When α-tantalum hemicarbide is calculated with OFR2 (remark: doubtful), the Fermi velocity averaged over the Fermi surface is 4.240 10⁵ m/s.

We ran HSE06 hybrid DFT on nickel monoaluminide (Imma) and found that its theoretical energy gap is 0.00 eV. In experiments on NiAl (CsCl structure, Pm-3m), the band gap is 0 eV (metallic, no gap).

We ran r2SCAN meta-GGA on indium phosphide (P4_2/mnm) and found that its highest Γ-point phonon frequency of the simulation cell is 347.9 cm^-1.

We ran HSE06 hybrid DFT on Pd5Mg (Cmmm) (+2.4% biaxial strain in the (001) plane, other dimensions held) (remark: without LO-TO splitting) and found that its highest-frequency Γ mode without LO–TO splitting is 229 cm^-1.

When Zr2Hf2Se7Te (Pm) is calculated with HSE06+D3(BJ) (remark: doubtful: it includes the strain energy of another functional's geometry), the formation energy is -1.45 eV per atom.

When ZnAt2 (I-42d) is calculated with rev-vdW-DF2, the mean atomic volume is 40.9 Å³/atom.

When digallium pentatelluride (I4/m) is calculated with DFT (PBEsol), the bulk elastic modulus is 23 GPa.

We ran HISS on CuCaGe (P6_3/mmc) (remark: doubtful: it relaxed to a cell whose proportions differ from the given one's by over 8%) and found that its mean atomic volume is 20.9 Å³/atom. Experiment gives CuCaGe (Pna21) a volume of 19.46 Å³/atom (diffraction).

When Bi2Te3-type indium(III) telluride (+2.4% uniaxial strain along [0001]) is calculated with LDA+SOC, the density of electronic states g(E) within roughly 0.2 eV on either side of the Fermi level is 0.381 states/eV per atom.

We ran PET-OMAD-S (machine-learned potential) on AlTaW2 (P4_2/mmc) and found that its softest optical mode frequency at q = 0 (negative if unstable) is 102.0 cm^-1.

We ran MACE-MPA-0 (machine-learned potential) on Zn6ZrY (P-6m2) and found that its bulk elastic modulus is 75 GPa.

When HfTaNbCu (F-43m) is calculated with rSCAN, the mean atomic volume is 17.3 Å³/atom.

We ran r2SCAN meta-GGA on ZnSiPSb (I2_12_12_1) and found that its conduction-band effective mass is 0.19 m₀.

We ran r2SCAN meta-GGA on Al4CuMo (I4/mmm) (on the lattice of TiCuAl4) and found that its average nearest-neighbor distance ⟨dNN⟩ is 2.634 Å and its mean bond length between the Mo site and its 10 nearest neighbours is 2.654 Å.

We ran r2SCAN meta-GGA on Au3Pt2 (R-3m) (+2% biaxial strain in the (0001) plane, other dimensions held) and found that its average nearest-neighbor distance ⟨dNN⟩ is 2.881 Å, its shortest Au–neighbor distance in the first coordination shell is 2.878 Å and its maximum first-shell bond length around gold is 2.951 Å.

We ran DFT (PBEsol) on sodium bromide (P4_2/mnm) and found that its εs is 3.9. Experiment gives NaBr (Fm-3m) a static permittivity of 6.4.

We ran MS0 on InCu2Sb (R-3m) and found that its formation energy is 0.16 eV per atom.

When Al2In2PAs3 (R3m) is calculated with B1WC, the mean atomic volume is 24.4 Å³/atom.

When HfZrRh2P2 (R3m) is calculated with PET-MAD-S 1.6+D3(BJ) (machine-learned potential), the elastic tensor component C44 is 49.87 GPa, the ν_VRH is 0.335, the longitudinal sound velocity vl (polycrystalline) is 5.060 km s⁻¹, the transverse sound velocity vt of the polycrystalline aggregate is 2.520 km s⁻¹ and the Debye temperature (elastic) is 323.6 K.

We ran r2SCAN meta-GGA on NaRhSe2 (P-3m1) and found that its mean atomic volume is 20.4 Å³/atom.

When CaPdPtGe2 (I-4m2) is calculated with DFT (PBEsol), the bulk elastic modulus is 101 GPa.

When ScYCS (P-6m2) is calculated with HSE06 hybrid DFT, the Hill-averaged shear modulus GH is 84.19 GPa, the VRH Young's modulus is 205.4 GPa, the elastic tensor component C11 is 233.3 GPa, the elastic tensor component C12 is 73.03 GPa, the elastic tensor component C13 is 55.75 GPa and the elastic tensor component C33 is 264.2 GPa.

When Ag2SnSeTe2 (Cmc21) is calculated with HSE06 hybrid DFT, the theoretical smallest direct gap is 0.534 eV.

When Ir2In2Al (C2/m) is calculated with HSE12s+SOC, the theoretical energy gap is 0.00 eV.